Simulation summary

Q: What does revPBE give for Mg7Al (P-6m2)?
A: The density of electronic states g(E) within roughly 0.4 eV on either side of the Fermi level is 0.421 states/eV per atom.

Q: What does r2SCAN give for HfTi3 (P4/mmm)?
A: The density of electronic states g(E) within roughly 0.4 eV on either side of the Fermi level is 1.547 states/eV per atom.

Task: estimate the PBEsol result for Al5Co (P2/m) (+2% biaxial epitaxial strain on (001), i.e. {111} referred to the cubic parent cell).
Answer: density of electronic states g(E) within roughly 0.4 eV on either side of the Fermi level 0.426 states/eV per atom

Task: estimate the r2SCAN+rVV10 result for Co3Rh2Pt (P1).
Answer: density of electronic states g(E) within roughly 0.4 eV on either side of the Fermi level 0.848 states/eV per atom, spin polarization ratio near the Fermi energy -50.05 % and largest local spin magnetic moment μ_spin 2.198 μ_B

Task: estimate the r2SCAN result for neutral Va_Ni (6-fold site) in Ni5Zr (F-43m) (supercell of 24 atoms) (remark: doubtful).
Answer: density of electronic states g(E) within roughly 0.4 eV on either side of the Fermi level 0.848 states/eV per atom and spin polarization ratio near the Fermi energy -47.35 %

Task: estimate the LDA result for neutral Mo_i in molybdenum phosphide (MoP) (Amm2) (+2% biaxial strain in the (10-10) plane, 32-atom supercell).
Answer: density of electronic states g(E) within roughly 0.4 eV on either side of the Fermi level 0.484 states/eV per atom

Task: estimate the PBEsol result for Al5PtCuNi2Ir (Cm).
Answer: density of electronic states g(E) within roughly 0.4 eV on either side of the Fermi level 0.347 states/eV per atom and alloy formation enthalpy from the Cm parent compounds IrNi2Cu2Al5 and IrNi2Pt2Al5 2.338 meV/atom

Q: What does WC give for Ga substituting for Sn (next to 4 Si) in SnGeSi (P3m1) (1 in 8)?
A: The density of electronic states g(E) within roughly 0.4 eV on either side of the Fermi level is 0.129 states/eV per atom.

Q: What does PBE give for Zr2HfSnTe8 (P2/m)?
A: The density of electronic states g(E) within roughly 0.4 eV on either side of the Fermi level is 0.416 states/eV per atom.

Q: What does PBE give for Pb_In in LiInO (P4/mmm) (site fraction 1/8)?
A: The density of electronic states g(E) within roughly 0.4 eV on either side of the Fermi level is 0.155 states/eV per atom.

Task: estimate the PBE result for hcp aluminum (P63/mmc) (remark: doubtful).
Answer: density of electronic states g(E) within roughly 0.4 eV on either side of the Fermi level 0.378 states/eV per atom

Q: What does PBEsol give for SnFe3 (P63/mmc)?
A: The density of electronic states g(E) within roughly 0.4 eV on either side of the Fermi level is 0.760 states/eV per atom, the spin polarization ratio near the Fermi energy is -22.24 % and the largest local spin magnetic moment μ_spin is 2.209 μ_B.
In the lab, it shows an ordered moment of 2.27 μB (single crystal, for Fe, 2 K, SQUID saturation magnetisation per Fe).

Task: estimate the GFN1-xTB (tight binding) result for neutral W_i in WNbS3Se (P3m1) (+2% biaxial strain in the (0001) plane, 24-atom supercell) (remark: doubtful: the cells may differ in a second way, such as a distortion that only some of them made, so their differences needn't come from the stated change).
Answer: density of electronic states g(E) within roughly 0.4 eV on either side of the Fermi level 0.478 states/eV per atom

Task: estimate the PBE result for W_Mo in MoNiP2 (P63/mmc) (site fraction 1/8).
Answer: density of electronic states g(E) within roughly 0.4 eV on either side of the Fermi level 0.340 states/eV per atom

Q: What does r2SCAN give for AlB2-type TaB2 (P6/mmm) (under +0.75% of biaxial strain in the (0001) plane)?
A: The density of electronic states g(E) within roughly 0.4 eV on either side of the Fermi level is 0.306 states/eV per atom.

Task: estimate the PBE result for neutral Va_Na in C15 Pt2Na (supercell of 24 atoms) (remark: doubtful).
Answer: density of electronic states g(E) within roughly 0.4 eV on either side of the Fermi level 0.516 states/eV per atom

Q: What does PBE give for neutral Va_Ti in Ti2ZrO (Cmmm) (supercell of 32 atoms)?
A: The density of electronic states g(E) within roughly 0.4 eV on either side of the Fermi level is 0.773 states/eV per atom.

Task: estimate the PBEsol result for P substituting for Se in Cu3SSe2 (Cmcm) (1 in 12).
Answer: density of electronic states g(E) within roughly 0.4 eV on either side of the Fermi level 0.373 states/eV per atom

Task: estimate the r2SCAN result for neutral Ti_Hf (site 1 of 2) in Ti2ZrHf3N6 (P-1) (supercell of 24 atoms).
Answer: density of electronic states g(E) within roughly 0.4 eV on either side of the Fermi level 0.384 states/eV per atom

Task: estimate the r2SCAN result for neutral Va_Cu in CuAl (P4/mmm) (supercell of 32 atoms).
Answer: density of electronic states g(E) within roughly 0.4 eV on either side of the Fermi level 0.268 states/eV per atom

Q: What does PBEsol give for neutral Va_N (next to 3 W and 2 Zr) in WZrN2 (P-6m2) (supercell of 32 atoms)?
A: The density of electronic states g(E) within roughly 0.4 eV on either side of the Fermi level is 0.411 states/eV per atom.

Q: What does PBE+D3(BJ) give for a neutral Sn vacancy in SnPtSSe3 (P3m1) (24-atom cell)?
A: The density of electronic states g(E) within roughly 0.4 eV on either side of the Fermi level is 0.472 states/eV per atom.

Q: What does optB88-vdW give for Nb5Ta3N8 (P3m1)?
A: The density of electronic states g(E) within roughly 0.4 eV on either side of the Fermi level is 0.105 states/eV per atom.

Q: What does r2SCAN+SOC give for Ti3HfC2N2 (Pm)?
A: The density of electronic states g(E) within roughly 0.4 eV on either side of the Fermi level is 0.296 states/eV per atom.

Task: estimate the PBE result for neutral Va_V (site 2 of 2) in V3NbO8 (Cmmm) (supercell of 24 atoms).
Answer: density of electronic states g(E) within roughly 0.4 eV on either side of the Fermi level 0.324 states/eV per atom, spin polarization ratio near the Fermi energy 65.13 %, total spin magnetic moment of the cell 2.848 μ_B and largest local spin magnetic moment μ_spin 0.528 μ_B

Q: What does PBE give for IrPtCu2Al8 (P422)?
A: The density of electronic states g(E) within roughly 0.4 eV on either side of the Fermi level is 0.375 states/eV per atom, the frequency of the highest optical mode at Γ in the computed cell is 325.2 cm-1 and the alloy formation enthalpy from the I422 parent compounds PtCuAl4 and IrCuAl4 is -1.645 meV/atom.

Task: estimate the optB88-vdW result for WTiMoS6 (P3m1).
Answer: density of electronic states g(E) within roughly 0.4 eV on either side of the Fermi level 0.207 states/eV per atom

Q: What does r2SCAN give for Bi15Sb (R3m) (remark: doubtful)?
A: The density of electronic states g(E) within roughly 0.4 eV on either side of the Fermi level is 0.131 states/eV per atom.

Q: What does PBE give for Mn_Cu in BiCo2CuO4 (P-1) (site fraction 1/4)?
A: The density of electronic states g(E) within roughly 0.4 eV on either side of the Fermi level is 0.291 states/eV per atom, the spin polarization ratio near the Fermi energy is 8.69 %, the total spin magnetic moment of the cell is 3.469 μ_B and the largest local spin magnetic moment μ_spin is 3.844 μ_B.

Q: What does r2SCAN give for neutral Va_Ni in NiZr2 (I4/mcm) (supercell of 24 atoms)?
A: The density of electronic states g(E) within roughly 0.4 eV on either side of the Fermi level is 0.977 states/eV per atom.

Task: estimate the r2SCAN+rVV10 result for MnP-type cobalt arsenide (010) (film thickness 7.0 Å).
Answer: density of electronic states g(E) within roughly 0.4 eV on either side of the Fermi level 0.561 states/eV per atom, spin polarization ratio near the Fermi energy -33.28 % and largest local spin magnetic moment μ_spin 1.146 μ_B

Task: estimate the rev-vdW-DF2 result for 2H-niobium disulfide (remark: doubtful).
Answer: density of electronic states g(E) within roughly 0.4 eV on either side of the Fermi level 0.690 states/eV per atom